Simulation summary

- cubic Cr (Im-3m, no. 229): PET-OMAD-S (machine-learned potential) K_0 247 GPa [measured: bulk modulus = 200 GPa (bcc, powder, 300 K, XRD compression curve in DAC)]
- B20 RuGe, P = 4 GPa: LDA (remark: doubtful: the gap is so narrow that the bands may be crossed or inverted) calculated minimum direct band gap 0.266 eV [measured: RuGe (B20 cubic, P213) at ambient pressure: band gap = 0.15 eV (ceramic, electrical resistivity)]
- tetragonal In3Ru (P42/mnm, no. 136), under uniaxial strain of +3% in the [110] direction: PBE V/N 23.4 A^3/atom
- tetragonal Sn2PbBaO6 (P4/mmm, no. 123): HSE06@PBE calculated E_g 2.89 eV
- monoclinic ordered NiGe0.375Si0.625 (Cm, no. 8): PBEsol unit-cell parameter a 11.23 angstrom, cell length b 6.724 angstrom, c-axis lattice parameter 5.216 angstrom, crystallographic density D_x 6.981 g/cm^3, average nearest-neighbor distance ⟨d_NN⟩ 2.286 angstrom, cell angle beta (conventional cell) 90.04 °
- tetragonal PbSnLi2I6 (P4/m, no. 83): PBE calculated minimum direct band gap 1.148 eV
- orthorhombic WGePt (Amm2, no. 38): PBE N(E) within ~0.4 eV of E_F 0.518 states/eV per atom
- Ga4TeSe3 (P3m1): PBE+D3(BJ) heat of formation -0.48 eV/atom